formula & space group & system & theory & remark & result & observed \\
\hline
GeWO5 & Pmma & +1.5% uniaxial strain along [100] & MACE-MPA-0 (machine-learned potential) & - & energy relative to the unstrained cell 1.753 meV/atom; uniaxial stress, positive in tension 3.267 GPa & - \\
Cr3Si & Pm-3n & - & r²SCAN & - & volume 11.2 Å³ per atom & volume = 11.81 Å³/atom (diffraction) \\
GaAlB2As4 & Pmm2 & - & PBE+rVV10L & - & calculated smallest direct gap 1.181 eV & - \\
Ag3Cu3Sn2 & Pm & +2% biaxial strain in the (001) plane & PBE & - & density of states within about 0.2 eV of the Fermi level 0.270 states/eV per atom; energy relative to the unstrained cell 2.317 meV/atom; mean in-plane stress, positive in tension 0.912 GPa & - \\
MgSO4 & Cmcm & - & HSE06@PBE & - & calculated smallest direct gap 7.947 eV & - \\
GeAs2CS5 & P3m1 & - & LDA & - & density of states within about 0.2 eV of the Fermi level 0.449 states/eV per atom & - \\
WCr3O8 & Pm & - & optB88-vdW & - & calculated band gap 0.00 eV & - \\
YScInN3 & P3m1 & +2.4% shear strain between [11-20] and [0001] & PBE & - & lowest optical phonon at the zone centre (negative if imaginary) 92.98 cm⁻¹ & - \\
CoNi3Si4 & Pm & - & optB88-vdW & doubtful: it includes the strain energy of another functional's geometry & formation energy -0.44 eV per atom & - \\
Ga2S3 & R-3c & - & HSE06@PBE & - & calculated smallest direct gap 1.710 eV & Ga2S3 (Cc): band gap = 3.2 eV \\
Co2P & Pnma & +2.4% biaxial strain in the (100) plane & PBEsol & - & lattice constant a 5.224 Å; lattice constant b 3.552 Å; lattice constant c 6.689 Å; density 7.966 g/cm³; mean distance to the nearest neighbour 2.191 Å; shortest distance from Co to its first shell of neighbours 2.159 Å & Co2P (Pnma): a = 5.646, b = 3.513, c = 6.608 Å (diffraction, on the paper's own axes); unstrained Co2P (Pnma): density = 7.55 g/cm³ (X-ray) \\
Pb2SSe & P4/nmm & -0.75% biaxial strain in the (001) plane & PET-MAD-S 1.6 (machine-learned potential) & - & volume 27.8 Å³ per atom & - \\
InGa2AlO6 & R3 & - & PBEsol & - & hole mass (harmonic mean over directions) 1.647 m_e & - \\
Ba2TiZrO6 & P4/mmm & -1% uniaxial strain along [100] & PET-OMAD-S (machine-learned potential) & - & volume 13.5 Å³ per atom & - \\
Ag3PTe4 & I-42m & - & PET-OMat-S (machine-learned potential) & - & bulk modulus 40 GPa & - \\
CuFe & P-6m2 & -2% biaxial strain in the (10-10) plane & PBEsol & - & density of states within about 0.2 eV of the Fermi level 0.762 states/eV per atom; mean Fermi velocity 3.851 10⁵ m/s; spin polarisation near the Fermi level -30.77 %; largest spin moment on one atom 2.250 μB; energy relative to the unstrained cell 6.085 meV/atom; mean in-plane stress, positive in tension -4.985 GPa & unstrained Fe0.5Cu0.5 (alloy, Fm-3m): ordered moment = 2.35 μB (for Fe, low-temperature saturation magnetization) \\